We ran DFT (r2SCAN) on Sc2Al (P6_3/mmc, #194) and found that its lattice constant c is 6.169 Å. Measurements on it find a = 4.888, c = 6.166 Å (Ni2In type, powder, X-ray diffraction).
We ran RPBE on Co3S4 (tricobalt tetrasulfide) (Fd-3m, #227) and found that its spin moment of Co is 1.28 μB.
When KAl3(SO4)2(OH)6 (R-3m) is calculated with DFT-PBEsol, the bulk modulus is 62 GPa.
We ran PBE0 on PbF2 (lead fluoride) (Fm-3m, #225) (remark: without LO-TO splitting) and found that its highest zone-center phonon frequency is 243 cm⁻¹. In the lab, it shows a highest zone-centre phonon of 257 cm⁻¹ (300 K, Raman scattering).